Computed values

monoclinic Sr2Hg2As3 (C2/m, monoclinic) | SevenNet-l3i5 (machine-learned potential) | volume 27.4 Å³/atom
monoclinic In2AlGa2P4As (Cm, monoclinic), +2.4% uniaxial strain along [100] | DFT (r2SCAN) | mean electron effective mass 0.11 m_e
cubic perovskite BaBiO3, at 16 GPa | DFT-PBEsol | volume 14.9 Å³/atom; vs expt.: BaBiO3 (C2/m) at ambient pressure: volume 16.42 Å³/atom (diffraction)
Fe5Mn3 (I4/mmm) | MEAM (force field) | shear modulus (Hill average) 76.63 GPa | Young's modulus (Hill average) 197.2 GPa | elastic constant C11 273.1 GPa | elastic constant C12 61.73 GPa | elastic constant C13 125.0 GPa | elastic constant C33 217.9 GPa
rhombohedral Y2Ga2Se (R-3m, rhombohedral), +1.5% biaxial strain in the (0001) plane | MGGAC | density of states within about 0.2 eV of the Fermi level 0.207 states/eV per atom
orthorhombic CH4N2Se (Pmc2_1, orthorhombic) | HSE06+BSE | binding energy of the lowest direct exciton 1.029 eV | energy of the lowest bright exciton 3.392 eV | refractive index at 589 nm with excitons 2.051
tetragonal LaFe4Al8 (I4/mmm, tetragonal), spins alternating (110) planes | DFT-PBEsol | volume 14.8 Å³/atom
Mn3Si (P63/mmc), spins up-up-down | DFT (LDA) | density of states within about 0.2 eV of the Fermi level 1.356 states/eV per atom | spin polarisation near the Fermi level 12.65 % | largest spin moment on one atom 0.993 μB; vs expt.: Mn3Si (Fm-3m): ordered moment 0.19 μB (single crystal, for Mn, single-crystal neutron diffraction)
hexagonal V2MoTiN4 (P-6m2, hexagonal) | DFT (LDA) (remark: doubtful: it includes the strain energy of another functional's geometry) | formation energy -1.46 eV/atom
tetragonal Y2Zr2BiSb (I4mm, tetragonal) | SevenNet-0 (machine-learned potential) | volume 26.2 Å³/atom
Fe5CoNi4 (Cmmm) | DFT (r2SCAN) | net magnetic moment 1.81 μB/atom
trigonal VPt2S2Se4 (P-3m1, trigonal), spins alternating (10-10) planes | DFT (LDA) | net magnetic moment 0.00 μB/atom
rhombohedral Ta6V6PdPt3 (R3, rhombohedral) | OFR2 (remark: doubtful: it includes the strain energy of another functional's geometry) | formation energy -0.35 eV/atom
A7 P (R-3m, rhombohedral), +0.5% uniaxial strain along [1-100] | rev-vdW-DF2 | volume 16.2 Å³/atom; vs expt.: unstrained P (Cmce): volume 19.03 Å³/atom (293 K, diffraction)
LaAlP2O6 (R-3m) | r2SCAN+D4 | volume 11.4 Å³/atom
rhombohedral BaBi2In2O7 (R32, rhombohedral) | LAK (remark: doubtful: it includes the strain energy of another functional's geometry) | formation energy -1.78 eV/atom